DFT results

Crystal  Symmetry  Case  measured  Functional  Remark  net magnetization [μB per atom]
La3FeWO9  P63  -  -  PBE+U  -  0.00
MnTlO3  P6_3cm  -  -  r²SCAN  -  0.80
VFeO4-II  -  -  -  PBE+U  -  0.00
Sr3FeCoO6  R-3c  -  -  r²SCAN  -  0.45
CrPtS4  P2/m  -  -  GGA-PBE  -  0.42
FeLiPO4  Pnma  -  saturation moment per atom 0.6286 μB (orthorhombic olivine, single crystal, in a saturating field, 5 K, pulsed-field magnetization)  GGA-PBE  not the ground state  0.57
TlInCu2Co2  P-6m2  -  -  WC  -  0.40
MoReSSe3  P3m1  -  -  LDA (VWN)  -  0.00
LiSbVO4  P4_322  -  -  PBE+U  -  0.14
Cr2ZnO4  I4_1/amd  -  -  HSE  -  0.00
Fe2W Laves phase  -  -  -  r²SCAN  -  1.65
MoMn3Ge4  R3  -  -  GGA-PBEsol  -  0.76
MoVSe2Te2  -  2D sheet  -  GGA-PBE  -  0.15
CuSr2SbO6  Fm-3m  +2% [001] uniaxial strain  -  r²SCAN  -  0.00
Mo2KO4  Fd-3m  -  -  GGA-PBEsol  not the ground state  0.56
fcc Ni  -  -  saturation moment per atom 0.606 μB (fcc, 0 K)  r²SCAN  -  0.72
Sn2Fe3Mn3  P-6m2  (0001)-plane biaxial strain: +3%, cell clamped out of plane  -  AM05  doubtful: the cell may not be fully relaxed  1.86
CoMnP  P-62m  -  CoMnP (Pnma): saturation moment per atom 1 μB (approximate)  WC  -  1.00
3C-RuBaO3  -  P = 4 GPa  RuBaO3 (3C cubic perovskite, Pm-3m) at ambient pressure: saturation moment per atom 0.16 μB  r²SCAN  doubtful  0.45
AlFe2Mo  Fm-3m  same cell size and shape as CrFe2Al  -  revPBE  -  0.19
NiPtFeMn  Pmmm  -  -  WC  not the ground state  1.34
Ni2CoCu  P-6m2  -  -  GGA-PBE  -  0.70
NiCo4Ge  P-6m2  P = 7.5 GPa  -  r²SCAN  -  1.13
FeCa2B2O6  P2_1/c  -  -  PBE+U  -  0.00